DFT results

* H4 Mg1 Mn1 O4, two-dimensional crystal: PBEsol (remark: not the ground state; doubtful: the cell and its end members may not have kept one structure) mixing enthalpy ΔH_mix with respect to H2MgO2 and H2MnO2 in the same 2D structure 0.897 meV/atom
* InLiO (P4/mmm), (110) surface, 8.6 Å film: PW91 (remark: doubtful: it includes the strain energy of another functional's geometry) surface energy 0.38 J m⁻²
* Al2 Ga1 Lu4 O12 Sc1 (R3, rhombohedral): MACE-MPA-0 (machine-learned potential) elastic stiffness c44 79.06 GPa, largest normal-mode wavenumber at the simulation cell's Brillouin-zone center 650.0 cm^-1
* cubic SnTe, (001) surface plane, 15.7 Å thick film: PET-OMat-S (machine-learned potential) surface energy 0.15 J m⁻²
* Ag1 Cu1 Ti2 (P4mm, tetragonal), (110) surface plane, 4.5 Å thick film: r2SCAN+SOC (remark: doubtful: it includes the strain energy of another functional's geometry) surface energy 1.82 J m⁻²
* 2H-InAs, (10-10) surface plane, 3.7 Å thick film: r²SCAN conduction band minimum below the vacuum level 3.55 eV; vs experimental value: InAs (cubic, F-43m): electron affinity = 4.9 eV
* Co (Fm-3m, cubic): WC electronic DOS in a window of about ±0.2 eV centered on the Fermi energy 1.137 states/eV per atom, average Fermi velocity 3.765 10⁵ m/s, spin polarization near the Fermi level -73.04 %, highest spin moment of any atom 1.665 μ_B; vs experimental value: Co (cubic close-packed (fcc), nanocrystalline, Fm-3m): ordered moment = 1.8 μB (film, 21.6 nm, for Co, 300 K, SQUID magnetometry)
* C5 Nb2 Ta3 (R-3m, rhombohedral), B atom occupying a C lattice site (B_C) (next to 6 Nb), x_B = 20%: PBEsol electronic DOS in a window of about ±0.4 eV centered on the Fermi energy 0.326 states/eV per atom
* Ge1 Ni1 Pt1 Si1 (P2_1/m, monoclinic), (010) surface plane, 7.1 Å thick film: PW91 work function φ 4.74 eV
* Al2 Fe1 Ni1 (Fm-3m, cubic): EAM (force field) cell volume per atom 13.3 Å3/atom
* Ba3AlAs3 (Cmce): PBE lattice parameter a 20.09 angstrom, length of lattice vector b 6.940 angstrom, cell length c 13.44 angstrom; vs experimental value: a = 19.854, b = 6.864, c = 13.285 Å (200 K, diffraction, on the paper's own axes)
* Ca1 Cd2 Sb2 (P-3m1, trigonal), (10-11) surface plane, 7.1 Å thick film: PBEsol conduction band minimum below the vacuum level 3.76 eV